| Compound | Symmetry | System | Functional | Result | experiment |
|---|---|---|---|---|---|
| CoCuAl | F-43m | - | PET-OMat-S (machine-learned potential) | enthalpy of formation 0.2 eV/atom | - |
| Ge2Mg3N6Si | C2/m, no. 12 | - | r2SCAN meta-GGA | theoretical lowest direct band-gap energy E_dir 3.511 eV | - |
| S8Sn3Zr | R-3m, no. 166 | - | HSE06@PBE | theoretical electronic band gap 1.5 eV | - |
| GeSeSn2Te2 | P-3m1, no. 164 | - | BLYP | electron band mass 0.13 m_e | - |
| hexagonal Cl3CsMg | P63/mmc, no. 194 | -4.5% biaxial strain in the (0001) plane | GGA-PBE | lattice parameter a 7.100 Å; lattice parameter c 6.313 Å; theoretical density 3.176 g/cc; ⟨d_NN⟩ 2.719 Å; shortest Cl–neighbor distance in the first coordination shell 2.511 Å; d_max from Cl to its first coordination shell 2.511 Å | unstrained Cl3CsMg (P63/mmc): a = 7.269, c = 6.187 Å; unstrained Cl3CsMg (hexagonal, CsNiCl3 type, P63/mmc): density = 3.09 g/cm³ (single crystal, X-ray density) |
| AlAs2Sc | P3m1, no. 156 | - | PET-OMat-S (machine-learned potential) | C44 6.51 GPa; Voigt-Reuss-Hill Poisson ratio ν_VRH 0.396; polycrystalline longitudinal sound velocity 4.606 km s⁻¹; aggregate shear-wave velocity V_S 1.912 km s⁻¹; elastic-constant Debye temperature T_D 216.9 K | - |
| LiBaGaF6 | P312 | - | PET-MAD-S 1.6 (machine-learned potential) | volume 15 A^3/atom | - |
| simple cubic BaBiO3 | - | - | RPBE | volume 18 A^3/atom | BaBiO3 (C2/m): volume = 16.42 Å³/atom (diffraction) |
| BInP2 | P3m1, no. 156 | - | r2SCAN meta-GGA | electronic DOS in a window of about ±0.2 eV centered on the Fermi energy 0.046 states/eV per atom | - |
| β-B2HfO5 | - | +4.5% shear strain between [001] and [010] | GGA-PBE | theoretical lowest direct band-gap energy E_dir 4.531 eV | - |
| ZrTi6N7 | C2/m | +0.75% biaxial strain in the (001) plane | GGA-PBEsol | d_max from Zr to its first coordination shell 2.211 Å; perpendicular strain ε_⊥ along the (001) normal -0.413 % | - |
| GeI3Rb | P21/m, no. 11 | - | GGA-PBE | lattice parameter a 6.853 Å; b 8.452 Å; lattice parameter c 8.512 Å; theoretical density 3.864 g/cc; ⟨d_NN⟩ 2.968 Å; cell angle beta (conventional cell) 110.1 degrees | - |
| CaF2-type CoSi2 | - | -1.5% biaxial strain in the (001) plane | SevenNet-0 (machine-learned potential) | strain energy 0.476 meV per atom; average in-plane stress (tensile positive) -0.480 GPa | - |
| Li2NbO6Ta | R-3, no. 148 | at 2.5 GPa | r2SCAN meta-GGA | reciprocal of the direction-averaged inverse hole effective mass 1.790 m_e | - |
| HfTiVN3 | P3m1 | on the lattice of HfTiNbN3 | LDA+SOC | theoretical electronic band gap 0.0 eV | - |
| AlAsS4 | Cmmm, no. 65 | - | PBE+rVV10L | electronic DOS in a window of about ±0.2 eV centered on the Fermi energy 0.473 states/eV per atom | - |